DFT results

[r²SCAN] CaNiGa2 (space group Cmcm): volume = 18.0 Å³ per atom [lab value: volume = 18.29 Å³/atom (293 K, diffraction)]
[r2SCAN+rVV10] SrLa2Te4 (space group I-42d): volume = 33.0 Å³ per atom